Computed values

At the DFT (PBE) level, CsI in P-6m2 shows a V/N of 259 Å3/atom. Experimentally, CsI (Pm-3m) has a volume of 47.62 Å³/atom (diffraction).

At the r2SCAN meta-GGA level, Ba3CuPdO5 in Imma shows a V/N of 18 Å3/atom.

At the r2SCAN meta-GGA level, Pd2Sb in Cmc21 shows a V/N of 18 Å3/atom.

According to r2SCAN meta-GGA, Cs2PoO3 in P321 has a V/N of 27 Å3/atom.

According to r²SCAN+U, Tl2Mn(H2P2O7)2·2H2O in P-1 has a V/N of 12 Å3/atom.

According to r²SCAN+rVV10, SrAs3 in C2/m has a V/N of 27 Å3/atom.

According to r²SCAN+rVV10, NiSi5P4 in I-4 has a V/N of 18 Å3/atom.

According to r2SCAN meta-GGA, FeTaO4 in C2/m has a V/N of 13 Å3/atom.

According to PBE+U, MgMnO2(OH)2 in Fdd2 has a V/N of 8 Å3/atom.

At the r²SCAN+U level, NaCoTi2O6 in Cm (no spin) shows a V/N of 12 Å3/atom.

At the r2SCAN meta-GGA level, Y2VO4(AsO4) in I-4m2 shows a V/N of 13 Å3/atom.

At the r2SCAN meta-GGA level, LaOs2Ga2B in P4/mmm shows a V/N of 17 Å3/atom.